MgBi2O6 [Cmmm] was studied in PBEsol, where its computed band gap equals 0.00 eV. Experimentally, MgBi2O6 (P42/mnm) has an optical gap of 1.8 eV (at an unstated temperature, on a degenerate n-type polycrystal).
NbNi [P4/mmm] (on the lattice of NbPd) was studied in LDA, where its net spin moment equals 0.00 μB/atom.
Within SOGGA, intermetallic Y₄AgAuZn₂ [Pmm2] is found to have a formation enthalpy of -0.47 eV per atom.
Within PET-OMAD-S (machine-learned potential), intermetallic Ru₇Ga₃ [C2/m] is found to have a volume per atom of 13.5 Å³/atom.
Within PBEsol, intermetallic La₂Cu₂Au₃ [C2/m] (at p = 3 GPa) is found to have a volume per atom of 19.6 Å³/atom.
Within LDA, intermetallic YFeNi₄ [F4̄3m] is found to have a DOS near E_F (about ±0.2 eV) of 1.280 states/eV per atom, a spin polarisation of the electronic states near the Fermi level of -71.29 % and a largest single-site spin moment (m_max) of 2.991 μB.
Within LDA+U, stibivanite-2M (O₅Sb₂V) (AFM stacking of FM (001) layers) is found to have a largest single-site spin moment (m_max) of 1.007 μB.
IrSbTe [Pmn2₁] was studied in OFR2, where its reflectivity R(λ = 589 nm) equals 49.43 %, its optical constant n at 589 nm equals 5.007, its optical extinction coefficient at a wavelength of 589 nm equals 1.877, its optical constant n at 193 nm equals 1.493 and its optical extinction coefficient at a wavelength of 193 nm equals 2.400.
Within optB88-vdW, Al₄AsN₂Sb [Pmm2] (-1% biaxial strain parallel to (100)) is found to have a computed band gap of 0.00 eV.
CS₂ (carbon disulfide) [Pa3̄] (at p = 1.5 GPa) was studied in r²SCAN+D3(BJ), where its density equals 1.828 g/cm^3, its avg. NN distance r_NN equals 1.549 Å and its minimum distance from C to any other atom equals 1.549 Å. In experiments on CS2 (phase not stated) at ambient pressure, the density is 1.5539 g/cm³ (157.5 K).
Within MACE-MPA-0 (machine-learned potential), CdPb₂S₂Se₂Sn [Pm] is found to have a formation enthalpy of -0.49 eV per atom.
Within PBEsol, langasite-type Ga₅La₃O₁₄Sn (-2% biaxial strain parallel to (0001)) is found to have a CBM effective mass of 0.40 m_e.
Within SCAN+rVV10, HfSi5N8 [I-4] (+2% biaxial strain in the (001) plane) is found to have a computed band gap of 3.90 eV.
the titanium iron silicide TiFe₂Si₃ [Cmmm] was studied in LDA, where its volume per atom equals 13.4 Å³/atom.
CuFeBr2I2 [P1] (-2% biaxial strain in the (010) plane) was studied in r²SCAN+rVV10 (remark: doubtful), where its directionally averaged hole effective mass (harmonic mean) equals 1.615 m_e.
Within HSE06, the barium strontium zirconium oxide BaSr₃Zr₄O₁₂ [P4̄2m] (+1% biaxial strain parallel to (001)) is found to have a computed minimum direct band gap of 5.095 eV.
Within r²SCAN, BaGe₂ (barium digermanide) [P3̄m1] is found to have a formation enthalpy of -0.61 eV per atom.
intermetallic MgZrPd₂ [Cmmm] (+4.5% (100) biaxial strain, out-of-plane dimension fixed) was studied in r²SCAN, where its avg. NN distance r_NN equals 2.880 Å, its minimum first-shell distance around Zr equals 2.856 Å and its longest Zr–neighbour distance in the first coordination sphere equals 3.672 Å.
Within LDA, MgO [Fm-3m] is found to have a volume per atom of 9.0 Å³/atom. As measured, it has a volume of 9.33 Å³/atom (diffraction).
the potassium lithium cadmium selenide KLiCdSe₂ [C2/m] was studied in PBEsol, where its volume per atom equals 27.3 Å³/atom.
Within v2-sregTM, FeOSe [P2₁/c] is found to have a computed band gap of 0.98 eV.
Within PBEsol, Sc₂O₃ (scandia) [Pbca] (+3.6% (100) biaxial strain, out-of-plane dimension fixed) (remark: doubtful) is found to have a directionally averaged hole effective mass (harmonic mean) of 1.504 m_e.
intermetallic Pd₃In [Fm3̄m] was studied in r²SCAN, where its density equals 11.18 g/cm^3, its avg. NN distance r_NN equals 2.756 Å, its cell length a equals 6.366 Å and its mean bond length between the In site and its 8 nearest neighbours equals 2.756 Å.
the titanium tungsten aluminum carbide TiW₂AlC₂ [P6₃/mmc] (-1.5% biaxial strain parallel to (0001)) was studied in r²SCAN, where its computed band gap equals 0.00 eV.
Sn2N3O10 [Cm] was studied in r²SCAN, where its mean bond length between the N site and its 4 nearest neighbours equals 1.677 Å.
intermetallic Ag₂Al₃ [P3̄m1] was studied in HSE06, where its formation enthalpy equals 0.06 eV per atom.
the hafnium vanadium tin sulfide HfVSn₃S₁₀ [P3m1] was studied in rev-vdW-DF2, where its net spin moment equals 0.07 μB/atom.
Within r²SCAN, PSnTe₃ [P2₁/m] is found to have a density of 5.679 g/cm^3, an avg. NN distance r_NN of 2.766 Å, a cell length a of 7.628 Å, a unit-cell parameter b of 4.028 Å, a c of 10.48 Å and a β (conventional cell) of 104.7 °. In experiments on PSnTe3 (phase not stated), the density is 6.18 g/cm³.
Sc4NiZnAlGa [R3m] was studied in r²SCAN, where its computed band gap equals 0.00 eV.
the magnesium mercury zinc telluride Mg₂Hg₃Zn₂Te₇ [R3m] (-2.25% (101̄0) biaxial strain, out-of-plane dimension fixed) was studied in PBEsol, where its ΔE vs. the undeformed cell equals 10.61 meV/atom and its ⟨σ_∥⟩ (tension positive) equals -2.403 GPa.
Within PBE0-1/3, the silver magnesium indium telluride AgMgInTe₃ [Cm] is found to have a computed minimum direct band gap of 2.295 eV.
C₂F₆Se [P2₁/m] (at p = 1.5 GPa) was studied in r²SCAN0, where its computed minimum direct band gap equals 5.395 eV.